Simulation summary

At the DFT-r2SCAN level, ScRu<sub>5</sub>Ga<sub>6</sub> (Immm, No. 71) shows a volume of 14.1 Å³/atom.
At the r2SCAN+rVV10 shifted to the HSE06 gap level, C<sub>2</sub>H<sub>8</sub>AsNO<sub>3</sub> (P2<sub>1</sub>, No. 4) shows a refractive index in the long-wavelength limit of 1.66, an ε<sub>∞</sub> of 2.76, a refractive index at 589 nm of 1.68, a long-wavelength refractive-index anisotropy of 0.029, an optical birefringence at 589 nm of 0.032 and an Abbe value of 43.
At the DFT-HSE06 level, FrRbAg<sub>2</sub>F<sub>5</sub> (P4/mmm, No. 123) shows a theoretical bandgap energy of 0.00 eV.
At the DFT-r2SCAN level, Sr<sub>6</sub>NiGa (Amm2, No. 38) shows a net magnetization of 0.00 μ_B/atom.
According to r2SCAN+rVV10, C<sub>4</sub>H<sub>11</sub>GaN<sub>2</sub>S<sub>2</sub> (P2<sub>1</sub>/c, No. 14) has a volume of 9.7 Å³/atom. Experimentally, it has a volume of 9.99 Å³/atom (298 K, diffraction).
At the DFT-r2SCAN level, Cu<sub>2</sub>HfTe<sub>3</sub> (C2/m, No. 12) shows a modulus of rigidity (G) of 26.1 GPa, a Young's modulus (Y) of 65.9 GPa, a Poisson's ratio (μ) of 0.26, a mass per unit volume of 7.60 g cm⁻³, an incompressibility K of 44.7 GPa and a universal elastic anisotropy (A<sub>U</sub>) of 0.37.
At the r2SCAN+rVV10 shifted to the HSE06 gap level, FrAmBr<sub>6</sub> (R-3m, No. 166) shows a theoretical absorption onset energy minus bandgap of 0.26 eV, a direct absorption onset at α = 10 μm⁻¹ of 1.31 eV, a direct absorption coefficient at 589 nm of 23 per μm and a photovoltaic efficiency limit of a 0.5 μm film from direct optical transitions of 17.9 %.
According to DFT-r2SCAN, Cs<sub>4</sub>KLiGa<sub>2</sub>F<sub>12</sub> (R-3m, No. 166) has an elastic tensor component C<sub>11</sub> of 57.4 GPa, an elastic tensor component C<sub>12</sub> of 24.3 GPa, an elastic tensor component C<sub>13</sub> of 23.6 GPa, an elastic tensor component C<sub>33</sub> of 66.4 GPa, an elastic tensor component C<sub>44</sub> of 14.9 GPa and an elastic tensor component C<sub>14</sub> of -1.0 GPa.
According to DFT-r2SCAN, Zr<sub>2</sub>AuAl (Pmmm, No. 47) has an electric field gradient V<sub>zz</sub> at Zr of -4.88 ×10²¹ V/m², a zirconium electric field gradient (EFG) asymmetry parameter of 0.71, a magnitude of e²qQ/h at the Zr site of 20.8 MHz, a highest Zr NQR frequency of 5.77 MHz, an electric field gradient V<sub>zz</sub> at Al of -2.28 ×10²¹ V/m² and an aluminum electric field gradient (EFG) asymmetry parameter of 0.18.
At the DFT-r2SCAN level, ScMg<sub>2</sub>In<sub>4</sub> (Cmmm, No. 65) shows an elastic tensor component C<sub>11</sub> of 74.4 GPa, an elastic tensor component C<sub>12</sub> of 43.8 GPa, an elastic tensor component C<sub>13</sub> of 40.1 GPa, an elastic tensor component C<sub>22</sub> of 91.4 GPa, an elastic tensor component C<sub>23</sub> of 26.9 GPa and an elastic tensor component C<sub>33</sub> of 83.4 GPa.
At the DFT-r2SCAN level, CrRu<sub>6</sub>Ga<sub>5</sub> (Immm, No. 71) shows a saturation magnetisation μ_0M_s of 0.068 T and a degree of spin polarisation at the Fermi energy of 37 %.
According to DFT-r2SCAN, Mo2Fe3Si (P63/mmc) has a plasma frequency ω<sub>p</sub> of 3.27 eV, an rms electron group velocity at E<sub>F</sub> of 3.26 ×10⁵ m/s, a product of resistivity and mean free path of 16.3 ×10⁻¹⁶ Ω m², a minimum plasma frequency of 2.83 eV, a maximum plasma energy ħω_p of 3.47 eV and a ρ<sub>0λ</sub> along the best axis of 14.9 ×10⁻¹⁶ Ω m².
At the DFT-r2SCAN level, YCuGeSe<sub>3</sub> (Cmcm, No. 63) shows an electric field gradient V<sub>zz</sub> at Ge of 1.21 ×10²¹ V/m², a germanium electric field gradient (EFG) asymmetry parameter of 0.23, a magnitude of e²qQ/h at the Ge site of 5.75 MHz and a highest Ge NQR frequency of 0.954 MHz.
According to DFT-r2SCAN, ZrMnSi2 (Pbam) (remark: metallic, and in good metals electrons carry most of the heat) has a bulk/shear modulus ratio of 1.27, a longitudinal elastic wave velocity (v<sub>l</sub>) of 7.04 km/s, a transverse sound velocity of 4.36 km/s, an average sound speed v<sub>avg</sub> of 4.81 km/s, a Debye temperature T<sub>D</sub> of 582 K and a minimum lattice thermal conductivity κ<sub>min</sub> of 1.4 W/m-K.
According to DFT-r2SCAN, Y<sub>2</sub>Pt<sub>4</sub>InSi<sub>3</sub> (P-4m2, No. 115) has a mean atoms-in-molecules (AIM) basin volume for Y of 15.1 Å3, a mean atoms-in-molecules (AIM) basin volume for Pt of 24.0 Å3, a mean atoms-in-molecules (AIM) basin volume for In of 16.6 Å3 and a mean atoms-in-molecules (AIM) basin volume for Si of 13.0 Å3.
At the DFT-r2SCAN level, Cs2Na2IrO4 (C2/m) shows an energy separation to the next valence band of the same spin of 0.24 eV.